Simulation summary

r²SCAN run on D022 VPd3 (I4/mmm), -2% biaxial strain in the (001) plane finished: cell volume per atom = 14.2 Å3/atom [measured: unstrained VPd3 (I4/mmm): volume 14.34 Å³/atom (diffraction)]
PET-OMAD-S (machine-learned potential) run on Zr3HfSc (Cm) finished: heat of formation = 0.02 eV atom⁻¹
optB88-vdW run on Y2SiSe (P4/mmm), on the lattice of Sc2SiSe finished: DOS within ~0.2 eV of EF = 0.208 states/eV per atom, mean Fermi velocity ⟨vF⟩ = 5.846 10⁵ m/s
HSE run on InRh2Fe (P4/mmm), under 6 GPa finished: lowest zone-center optical phonon frequency (negative if imaginary) = 141.4 1/cm